Simulation summary

Crystal, Space group, System, expt., Functional, Remark, Atomic volume [Å³ per atom]
AuAgO2, Pmna, -, -, HSE12s+SOC, -, 15
In2 Mg3 Pd4, P-3m1, -, -, PET-MAD-S 1.6 (machine-learned potential), -, 17
Mo2Co, I4/mcm, -, -, PET-OMat-S (machine-learned potential), -, 14
Fe3 V1, Pm-3m, [111] axis strained uniaxially by +1%, -, r²SCAN, doubtful, 12
Ca2 Cl3 I1, Cm, -, -, HSE06+D3(BJ), -, 30
Cs2 Mg1 Pb1 S3 Se1, Cm, -, -, PBEsol, -, 30
S3 Sn2 Ta1 Te3, P3m1, -, -, optB88-vdW, -, 27
In1 Ta3, P4/mmm, -, -, LDA, -, 18
C2 Ta2 Zr1, Immm, -, -, r2SCAN+SOC, -, 14
C4 Hf1 Nb3, Cmmm, -, -, r²SCAN, -, 12
Pt1 Te1, R-3m, [1-100] axis strained uniaxially by -2.4%, unstrained Pt1 Te1 (R-3m): volume = 22.65 Å³/atom (diffraction), r2SCAN+D3(BJ), -, 23
wurtzite-derived Mg2PN3, -, [001] axis strained uniaxially by +0.5%, unstrained Mg2PN3 (Cmc21): volume = 10.87 Å³/atom (diffraction), r2SCAN+D3(BJ), -, 11
beta′-MoO3, P21/c, +2% biaxial strain in the (001) plane, unstrained MoO3 (P21/c): volume = 13.34 Å³/atom (diffraction), CHGNet 0.3.0 (machine-learned potential), -, 15
Ca1 Pd2 Si2 Sr1, P4mm, -, -, rev-vdW-DF2, -, 21
Al3B2As5, R3m, +1.2% biaxial strain in the (10-10) plane, -, r²SCAN, -, 20
NaCaAs, F-43m, -, -, LDA, -, 26
A15 Ta3Sn, -, biaxially strained by -2.4% in the (001) plane, unstrained Ta3Sn (Pm-3n): volume = 18.36 Å³/atom (diffraction), r²SCAN, -, 18
Ba1 Ca3 Zn2, P4mm, -, -, PET-OMat-S (machine-learned potential), -, 33
Ge2SnTe3S, Cm, -, -, HSE06, -, 29
LaMgAuAg, R3m, -, -, MS-PBEl, -, 24
Al2 As2 Ga1 Sb1, Imm2, biaxially strained by +2.4% in the (010) plane, -, r2SCAN+D4, -, 25
Ag1 As2 Ge1 P1 Si1, P1, -, -, HSE06, -, 22
Ac1 F2 I1, P-3m1, -, -, rVV10, -, 24
Rh1 Sc1 Te1, F-43m, -, -, MS2, -, 20